Computed values

Q: What does PBE+D3(BJ) give for SbAsF6 (space group Pm, monoclinic)?
A: The lattice parameter along the a axis is 4.431 Å, the unit cell dimension b is 7.245 Å and the lattice parameter c is 4.488 Å.

Q: What does GGA-PBEsol give for WZ GaAs?
A: The lattice parameter along the a axis is 4.010 Å, the lattice parameter c is 6.608 Å, the ρ is 5.220 g/cm^3, the avg. NN distance rNN is 2.460 Å and the mean Ga–neighbor distance (4 nearest neighbors) is 2.463 Å.
Measurements on it find a = 3.989, c = 6.564 Å (powder). Measurements on GaAs (zincblende, F-43m) find a density of 5.3 g/cm³ (300 K).

Task: estimate the GGA-PBEsol result for Hf2GeSiO8 (space group I-4m2).
Answer: lattice parameter along the a axis 6.610 Å and lattice parameter c 6.098 Å

Q: What does r2SCAN+D3(BJ) give for 1T-HfSe2 (space group P-3m1, trigonal)?
A: The lattice parameter along the a axis is 3.749 Å and the lattice parameter c is 6.235 Å.
In the lab, it shows a = 3.75, c = 6.16 Å (X-ray diffraction).

Q: What does GGA-PBE give for Sn2S3Te (space group Imm2, orthorhombic)?
A: The lattice parameter along the a axis is 7.385 Å, the unit cell dimension b is 8.020 Å, the lattice parameter c is 10.96 Å, the ρ is 4.719 g/cm^3, the avg. NN distance rNN is 2.659 Å and the separation of the closest pair of atoms is 2.591 Å.

Q: What does GGA-PBEsol give for RbSbO3 (space group Pm-3m, cubic)?
A: The lattice parameter along the a axis is 4.038 Å, the ρ is 6.436 g/cm^3, the avg. NN distance rNN is 2.186 Å and the mean Rb–neighbor distance (12 nearest neighbors) is 2.855 Å.

Task: estimate the GGA-PBE result for BaGa2As2 (space group P21/c).
Answer: lattice parameter along the a axis 7.626 Å, unit cell dimension b 10.12 Å, lattice parameter c 7.719 Å, ρ 5.274 g/cm^3, avg. NN distance rNN 2.701 Å and β (conventional cell) 115.6 degrees
Measurements on BaGa2As2 (P21/c) find a = 7.495 Å (single crystal, single-crystal X-ray diffraction, on the paper's own axes). Measurements on BaGa2As2 (phase not stated) find a density of 5.53 g/cm³ (200 K, calculated from X-ray cell).

Q: What does GGA-PBE give for scheelite HfGeO4?
A: The lattice parameter along the a axis is 4.910 Å, the lattice parameter c is 10.62 Å, the ρ is 8.176 g/cm^3, the avg. NN distance rNN is 1.862 Å and the separation of the closest pair of atoms is 1.805 Å.
As measured, it has a = 4.849 Å (scheelite, X-ray diffraction).

Task: estimate the GGA-PBE result for substitutional fluorine on the oxygen site (F_O) (next to 4 Li and 2 Ti) in LiTiO2 (space group P4/mmm, tetragonal) (1 in 16).
Answer: lattice parameter along the a axis 2.965 Å, lattice parameter c 4.031 Å, average of the 6 shortest interatomic distances from the doping site 2.177 Å and ΔV_atom/V_atom 0.985 %

Q: What does GGA-PBE give for substitutional tin on the gallium site (Sn_Ga) in InGaAl2N4 (space group Pm, monoclinic) (1 in 4)?
A: The lattice parameter along the a axis is 5.308 Å, the unit cell dimension b is 3.269 Å, the lattice parameter c is 5.747 Å, the average of the 4 shortest interatomic distances from the doping site is 2.133 Å and the ΔV_atom/V_atom is 2.613 %.

Task: estimate the GGA-PBE result for CoCu2 (space group P-3m1, trigonal).
Answer: lattice parameter along the a axis 2.520 Å, lattice parameter c 6.334 Å, ρ 8.867 g/cm^3, avg. NN distance rNN 2.520 Å and separation of the closest pair of atoms 2.520 Å

Q: What does GGA-PBEsol give for substitutional indium on the cadmium site (In_Cd) in chalcopyrite CdGeP2 (space group I-42d, tetragonal) (1 in 8)?
A: The lattice parameter along the a axis is 5.736 Å, the lattice parameter c is 10.90 Å, the average of the 4 shortest interatomic distances from the doping site is 2.554 Å and the ΔV_atom/V_atom is 1.117 %.